Computed values

Calculations on NaTlO2 (R-3m) with r2SCAN0 yield a theoretical energy gap of 2.78 eV. With DFT (LDA), we obtain for gold (Fm-3m) a D(E) averaged from about 0.2 eV below to about 0.2 eV above EF of 0.286 states/eV per atom, an average electron speed at the Fermi level of 13.29 10⁵ m/s, a direction-averaged Drude plasma frequency of 8.921 eV, a mean ρ0 × λ over crystal directions of 8.351 10⁻¹⁶ Ω m², a GH of 30.46 GPa and a VRH Young's modulus of 86.78 GPa. Experimentally, Au (Fm-3m) has a plasma energy of 9 eV, a shear modulus of 27 GPa (fcc) and a Young's modulus of 79 GPa (annealed). Calculations on ordered Cs0.25Li0.75F (Pm-3m) with PET-OMAD-S (machine-learned potential) yield a bulk modulus B0 of 39 GPa. With DFT-PBEsol, we obtain for calcite-type magnesium carbonate an elastic stiffness coefficient c44 of 56.17 GPa, a maximum zone-centre vibrational frequency of the computational cell of 1448 cm^-1, a polycrystalline Poisson's ratio ν (Hill average) of 0.253, a longitudinal wave velocity of the polycrystalline aggregate of 8.214 km s⁻¹, a polycrystalline transverse sound velocity of 4.724 km s⁻¹ and a Debye temperature from elastic constants of 743.2 K. In the lab, it shows a C44 of 54.8 GPa (magnesite), a Poisson's ratio of 0.247 (magnesite), a longitudinal speed of sound of 8.2 km/s (magnesite), a transverse speed of sound of 4.751 km/s (calcite type, 298 K, Hill average of single-crystal stiffnesses, ultrasonic pulse) and a Debye temperature of 746.8 K (single crystal, 298 K, from elastic constants, Hill average from single-crystal elastic constants, ultrasonic pulse). Calculations on CSi3 (P3m1) with DFT-r2SCAN yield a cell volume per atom of 14.7 Å3/atom. With DFT-r2SCAN, we obtain for InAlNSb (R3m) a cell volume per atom of 21.6 Å3/atom. Calculations on 3C-silicon carbide (F-43m) (uniaxial [110] strain of -2%) with EDIP (force field) yield a strain-induced change in total energy of 5.157 meV/atom and a longitudinal stress in uniaxial tension (+) or compression (−) of -8.019 GPa. Calculations on the Ag-Cu-Sn compound Ag3Cu3Sn2 (P-6m2) with MACE-MPA-0 (machine-learned potential) yield a bulk modulus B0 of 78 GPa. With PW91, we obtain for MgZnO2 (P-4m2) an electron effective mass m* of 0.26 m_e. With GW (G0W0@PBEsol), we obtain for ScAlN2 (P4/mmm) (-1% uniaxial strain along [110]) a theoretical direct gap Eg,dir of 1.787 eV. Calculations on Sr2CuO3 (Immm) with DFT-r2SCAN yield a theoretical energy gap of 0.00 eV. Experiment gives Sr2CuO3 (Immm) a band gap of 1.5 eV (single-chain cuprate). Calculations on omega-phase titanium with PET-OMat-S (machine-learned potential) (remark: without LO-TO splitting) yield an ω_max(Γ) of 211 cm^-1.